Computed values

La₂YAlO₆ [R-3, rhombohedral] by GGA-PBEsol => hole effective mass (harmonic mean over directions) 1.394 mₑ
Mo, under an applied pressure of 1.5 GPa by rev-vdW-DF2 => calculated band gap 0.0 eV; vs measured: Mo (Im-3m) at ambient pressure: band gap 0 eV (a metal, no gap)
chalcopyrite CuGaTe₂, +0.75% uniaxial deformation along [001] by GGA-PBE => calculated band gap 0.2 eV; vs measured: unstrained CuGaTe2 (I-42d): band gap 1.2 eV
AuCu₇In₄ [P-3m1, trigonal] by SCAN (remark: doubtful: it includes the strain energy of another functional's geometry) => formation energy 0.0 eV/atom